Calculated properties

compound, symmetry, system, method, remark, result, experiment
ε-Fe3N, -, -, PBEsol+SOC, -, magnetic moment 1.44 μB per atom, saturation moment per atom 1.51 μB (average per Fe atom)
AgIrCa, Imma, -, DFT-PBEsol, -, phonon-limited resistivity at 300 K 61.7 μΩ cm, -
LaSr2NaSe4, P2/m, -0.5% biaxial strain in the (001) plane, DFT-r2SCAN, -, static dielectric constant 12.8, -
RuHfBaAs2, I-4m2, -, SevenNet-0 (machine-learned potential), without LO-TO splitting, highest zone-center phonon 185 cm⁻¹, -
Lu2BaS4, Fd-3m, -, MS0, -, computed band gap 2.92 eV, -
Ga2Al2PSbAs2, Fmm2, -, MS2, -, formation energy -0.41 eV per atom, -
In3BN3P, P3m1, +2% biaxial strain in the (11-20) plane, HISS, -, volume 14.8 Å³ per atom, -
GaAcSrO4, I4mm, -, r2SCAN+D4, -, electron effective mass 0.55 electron masses, -
La2P, Pnnm, -, DFT-HSE06, -, bulk modulus 39 GPa, -
Pd3WS3Se2, Cm, -, DFT-r2SCAN, -, volume 19.2 Å³ per atom, -
Al2CuCo, Fm-3m, on the lattice of IrCuAl2, SCAN, -, density of states within about 0.2 eV of the Fermi level 0.503 states/eV per atom; mean Fermi velocity 3.987 10⁵ m/s; spin polarisation near the Fermi level -63.98 %; largest spin moment on one atom 1.248 μB, -
YSc5N6, P-3m1, -, BEEF-vdW, -, formation energy -1.84 eV per atom, -
Al2AgCuBr8, C2, -, DFT-r2SCAN, -, volume 31.6 Å³ per atom, -
GaAlNi2, P4/mmm, on the lattice of Pd2AlGa, DFT (LDA), -, magnetic moment 0.00 μB per atom, -
Sr2Cu, Pnnm, on the lattice of Sr2Au, vdW-DF-C09, -, density of states within about 0.2 eV of the Fermi level 0.581 states/eV per atom, -
wurtzite BeO, P63mc, +2% uniaxial strain along [11-20], DFT-r2SCAN, -, volume 7.0 Å³ per atom, unstrained BeO (P63mc): volume 6.90 Å³/atom (diffraction)
SnCa3F2, Cmcm, +1.6% biaxial strain in the (001) plane, DFT-r2SCAN, -, lowest optical phonon at the zone centre (negative if imaginary) 56.52 cm⁻¹; mean electronic relative permittivity 9.142; long-wavelength refractive index (mean over directions) 3.023, -
GaNb5, P2/m, -, DFT-r2SCAN, -, density of states within about 0.4 eV of the Fermi level 0.861 states/eV per atom; highest zone-centre vibration of the computed cell 240.1 cm⁻¹, -
Cs3Rb5S4, Pm, -, DFT (LDA), -, electron effective mass 0.29 electron masses, -
Mo3S2Te4, P3m1, -, vdW-DF3-opt2, -, computed band gap 0.00 eV, -
MnFr2I2Cl4, I4/mmm, -1% biaxial strain in the (001) plane, DFT-HSE06, -, volume 37.5 Å³ per atom, -
CdPb4STe4, R-3m, +1.6% biaxial strain in the (0001) plane, DFT-r2SCAN, -, volume 32.1 Å³ per atom, -
Al3AuPd5Zr3, Imm2, -, PET-OMAD-S (machine-learned potential), -, highest zone-centre vibration of the computed cell 255.2 cm⁻¹, -
FeMoCr2, Fm-3m, -, DFT-r2SCAN, not the ground state; doubtful, density 8.254 g/cm³; mean distance to the nearest neighbour 2.557 Å; lattice constant a 5.904 Å; mean distance from the Cr site to its 8 nearest neighbours 2.557 Å, -
ZrV2N, P4/nmm, on the lattice of ZrTa2N, MS-B86bl, -, computed band gap 0.00 eV, -
InNi2, Fd-3m, -, DFT-HSE06, -, density of states within about 0.2 eV of the Fermi level 0.731 states/eV per atom, -
LiNaTe, P42/mmc, -, PET-MAD-S 1.6 (machine-learned potential), -, formation energy -1.13 eV per atom, -
Ba2CdTeO6, R-3, -, DFT-PBEsol, -, electron effective mass 0.32 electron masses, -
Mo2ZrO8, C2/m, +3.38% shear strain between [100] and [010], HSE06+D3(BJ), -, computed band gap 4.68 eV, -
Ga2MgS4, P-42m, -, DFT-r2SCAN, -, formation energy -1.08 eV per atom, -
Cu3AsTe4, I-42m, -, DFT-PBEsol, -, density of states within about 0.2 eV of the Fermi level 0.379 states/eV per atom; shear modulus (Hill average) 19.70 GPa; Young's modulus (Hill average) 53.31 GPa; elastic constant C11 79.75 GPa; elastic constant C12 52.68 GPa; elastic constant C13 50.83 GPa, -
KRb3Tl2I6, C2, -, DFT-PBEsol, -, mean electronic relative permittivity 3.741; long-wavelength refractive index (mean over directions) 1.934, -